Crystal & Space group & System & Theory & Remark & Highest-frequency Γ mode without LO–TO splitting [1/cm] & observed \\
\hline
Sb1 Ti1 Zn2 & P4/mmm, No. 123 & - & HISS & without LO-TO splitting & 233 & - \\
Bi4Se2S & R-3m & at 4.5 GPa & HSE06+D3(BJ) & without LO-TO splitting & 240 & - \\
O12 Sc5 W1 Y1 & P1, No. 1 & - & r²SCAN & without LO-TO splitting & 834 & - \\
diamond-cubic Ge & Fd-3m & at 1 GPa & r²SCAN & without LO-TO splitting & 300 & Ge (Fd-3m): highest zone-centre phonon = 300 cm⁻¹ (at room temperature, by Raman spectroscopy, on intrinsic Ge) \\
Be2 Hg2 Te7 Zn3 & R3m, No. 160 & - & PET-OMat-S (machine-learned potential) & without LO-TO splitting & 459 & - \\
Hf2TiInC & P4/mmm & - & SG4 & without LO-TO splitting & 629 & - \\
orthorhombic BaSi2 & Pnma & -3% uniaxial strain along [010] & r²SCAN & without LO-TO splitting & 508 & BaSi2 (orthorhombic, Pnma): highest zone-centre phonon = 486 cm⁻¹ (film, Raman microscopy) \\
Al1 In1 O3 & R$\bar{3}$, No. 148 & - & PBEsol & without LO-TO splitting & 666 & - \\
ZrSSe & P21/m & +1.5% biaxial strain in the (100) plane, other dimensions held & rVV10 & without LO-TO splitting & 293 & - \\
Cu2ZnSnS4 & I-4 & +2% uniaxial strain along [001] & HSE06 & without LO-TO splitting & 353 & unstrained Cu2ZnSnS4 (I-4): highest zone-centre phonon = 352 cm⁻¹ (single crystal, polarised Raman scattering) \\
Au4 Sb1 Sr1 & F$\bar{4}$3m, No. 216 & - & r²SCAN & without LO-TO splitting & 173 & - \\
AlBP2 & R3m & at 6 GPa & r²SCAN & without LO-TO splitting & 741 & - \\
chalcopyrite CuBSe2 & I-42d & - & PBEsol & without LO-TO splitting & 583 & - \\
strontium fluorosilicate (SrSiF$_{6}$) & R$\bar{3}$, No. 148 & - & r²SCAN & without LO-TO splitting & 715 & - \\
Co2 Cu3 Ti3 & P$\bar{6}$2m, No. 189 & - & PBEsol & without LO-TO splitting & 295 & - \\
Hf1 Pt2 Zn1 & P4/mmm, No. 123 & - & LDA & without LO-TO splitting & 204 & - \\
YNiGe & P63/mmc & - & PBEsol & without LO-TO splitting & 243 & - \\
MgAl2O4 & Cmcm & +0.75% uniaxial strain along [100] & PBEsol & without LO-TO splitting & 786 & unstrained MgAl2O4 (cubic spinel, Fd-3m): highest zone-centre phonon = 768 cm⁻¹ (single crystal, confocal Raman) \\
ThCr2Si2-type SrCo$_{2}$Si$_{2}$ & - & +1% biaxial strain in the (001) plane & HSE06 & without LO-TO splitting & 395 & - \\
Mg2Cd3S3Te2 & R3m & - & HSE06 & without LO-TO splitting & 369 & - \\
ordered AlAs$_{0.25}$P$_{0.75}$ & P3m1, No. 156 & - & PBEsol & without LO-TO splitting & 451 & - \\
SrBaO4 & C2 & on the lattice of SrCaO4 & r²SCAN & without LO-TO splitting & 1032 & - \\
Ag1 Cu2 P1 S4 & Pmn2$_{1}$, No. 31 & +2.4% uniaxial strain along [010] & PBEsol & without LO-TO splitting & 489 & - \\
Ge1 Mo1 & Pm$\bar{3}$m, No. 221 & on the lattice of MoSi & r²SCAN & without LO-TO splitting & 237 & - \\